Computed values

At the DFT-PBEsol level, substitutional N on the C site in Al2Zr4CS (space group P-3m1, trigonal) (substituted fraction x = 1/4) shows an a-axis length of 3.314 Å, a c of 14.98 Å, an average bond length at the dopant site (6 nearest neighbors) of 2.275 Å and a ΔV_atom/V_atom of -0.821 %.
According to DFT-PBE, MgO (space group Fm-3m) has an a-axis length of 4.254 Å, a crystallographic density Dx of 3.478 g/cm³, a nearest-neighbor distance averaged over all atoms of 2.127 Å and a separation of the closest pair of atoms of 2.127 Å. Experimentally, MgO (Fm-3m) has a = 4.212 Å (rocksalt, quoted experiment) and a density of 3.58 g/cm³ (magnesia).
At the DFT-PBEsol level, a (001) slab of NiSi (nickel monosilicide) (approximately 8 Å thick) shows an a-axis length of 3.376 Å, a lattice parameter b of 5.082 Å, a nearest-neighbor distance averaged over all atoms of 2.251 Å and a height difference Δz between the highest and lowest atoms of 6.711 Å.
At the DFT-PBE level, Li2Mg (space group Cmcm) shows an a-axis length of 4.887 Å, a lattice parameter b of 10.27 Å and a c of 4.896 Å.